First-principles data

| compound | symmetry | case | experimental value | functional | remark | result |
|---|---|---|---|---|---|---|
| HfHg | P4/nmm | nonmagnetic calculation | - | DFT (r2SCAN) | - | formation energy per atom -0.1 eV atom⁻¹ |
| Sr₃InP₃ | Pnma | - | volume = 27.47 Å³/atom (diffraction) | DFT (r2SCAN) | - | mean atomic volume 28 A^3/atom |
| NbRhSn | F4̄3m | (110) face | - | r²SCAN+rVV10 | - | workfunction 4.4 eV |
| La₃Si₅-contacted silicon with 3/3 Sn occupancy of plane 1 at a doping level of 3×10²⁰/cm³ | - | - | - | DFT (PBE) | - | interface separation work (W_sep) 2.41 J m⁻² |
| NC–Si(NH)–O–Si–Br dimers at −1% strain | - | - | - | DFT (PBE) | - | E_strain + E_steric 1.28 eV per dimer; ionization potential (IP) 6.69 eV |
| (1̄11)-oriented slab of monoclinic-phase HfO₂ with 1 extra N, 1 extra O and 2 extra H (model 222152) | - | - | - | Our DFT code (PBEsol) | - | energy difference ΔE with respect to the starting configuration -4.15 eV |
| beta-Li₃PO₄ | Pmn2₁ | - | - | r²SCAN+rVV10 | - | total magnetic moment per atom 0.0 μ_B/atom |
| Pb₃ZnSnGe₄O₁₄ | C2 | - | - | DFT (r2SCAN) | - | formation energy per atom -1.7 eV atom⁻¹ |
| RaZnOTe | Cmcm | - | - | DFT (r2SCAN) | - | formation energy per atom -1.7 eV atom⁻¹ |
| adamite (Zn₂(AsO₄)(OH)) | - | - | - | a hybrid's calculation of manganese's light (HSE06 ΔSCF on r²SCAN+U's structure, scaled to measurement) | - | Mn²⁺ emission energy 1.57 eV |
| LaWN₃ | Pna2₁ | (110) face | - | r²SCAN+rVV10 | may be polar | E_surf 1.9 J m⁻² |
| gallium-doped germanium with a dopant concentration of 10^20.45 cm⁻³, grown at 700 °C under a hydrogen partial pressure of 10^−4 bar and subsequently annealed at 600 °C | - | - | - | HSE (25% exact exchange in Si, 33% in Ge) | - | acceptor transition level relative to the VBM 0.00983 eV |
| Cu₂ZrGa | Fm3̄m | - | - | DFT (PBE) | - | mean atomic volume 15 A^3/atom |
| LuOsGe | I4/mmm | - | - | DFT (r2SCAN) | - | total magnetic moment per atom 0.0 μ_B/atom |
| NaVTeO5 | P21/c | - | volume = 13.89 Å³/atom (293 K, diffraction) | DFT (r2SCAN) | - | mean atomic volume 16 A^3/atom |
| Tl₂Cu₂GeS₄ | Pccm | - | - | HSE06+D3 | - | total magnetic moment per atom 0.0 μ_B/atom |
| Zn-doped GaAs (10^19.15 cm⁻³) grown at 850 °C with an anion share of 0.8 | - | - | - | VASP (PBEsol with hybrid band edges) | - | log10 of the p-type carrier density in 1/cm³ 19.14; acceptor transition level relative to the VBM 0.0223 eV; dopant supersaturation -0.491 eV |
| PbHgF₆ | R3̄ | - | - | DFT (r2SCAN) | - | formation energy per atom -1.9 eV atom⁻¹ |
| TlAlO₂ | Pna2₁ | - | - | DFT (r2SCAN) | - | ρ 7.24 g/cm3; energy above the lowest-energy combination of other phases -11 meV per atom; cohesive energy Ec 5.16 eV atom⁻¹ |
| CaBi₂O₆ | P3̄1m | - | - | r²SCAN+rVV10 | - | total magnetic moment per atom 0.0 μ_B/atom |
| Li2Ac3Rh7 | Cm | - | - | DFT (r2SCAN) | the magnetic order is undecided | total magnetic moment per atom 0.1 μ_B/atom |
| Ba₂Sc₂Cu₁₃ | P3m1 | - | - | DFT (r2SCAN) | - | formation energy per atom -0.1 eV atom⁻¹ |
| LiLaBi | P6₃/mmc | - | - | r²SCAN+rVV10 | the magnetic order is undecided | highest magnetic moment on any atom 0.16 Bohr magnetons; magnetization 0.06 T; absolute DOS spin polarization at EF 8 %; FM stabilisation energy against the most favourable competing order 1 meV per magnetic atom |
| Ba₃Dy₂O₅Cl₂ | I4/mmm | - | - | DFT (r2SCAN) | - | formation energy per atom -3.3 eV atom⁻¹ |
| YNiSn | Pnma | - | volume = 20.30 Å³/atom (diffraction) | DFT (r2SCAN) | - | mean atomic volume 20 A^3/atom |
| ErYRu₂ | Fm3̄m | - | - | DFT (r2SCAN) | 4f moments left out | total magnetic moment per atom 0.0 μ_B/atom |
| CdAu2I4 | I41/a | - | - | r²SCAN+rVV10 | - | formation energy per atom -0.3 eV atom⁻¹ |
| ZrGaSn | Cmmm | - | - | DFT (r2SCAN) | - | shear modulus of elasticity 46 GPa; modulus of elasticity in tension 119 GPa |
| Au₂Hg₂Pb | I4/mmm | - | - | DFT (r2SCAN) | - | total magnetic moment per atom 0.0 μ_B/atom |
| Cs₂BiCl₄F | P4/mmm | - | - | r²SCAN+rVV10 | - | ρ 3.83 g/cm3; cohesive energy Ec 3.34 eV atom⁻¹ |
| Hg₂Cd₃Cl₁₀ | R3̄m | - | - | r²SCAN+rVV10 | - | mean atomic volume 32 A^3/atom |
| GdCo₂Ni₂B | Cmm2 | - | - | DFT (r2SCAN) | the magnetic order is undecided | highest magnetic moment on any atom 7.16 Bohr magnetons; magnetization 0.79 T; absolute DOS spin polarization at EF 63 %; FM stabilisation energy against the most favourable competing order -35 meV per magnetic atom |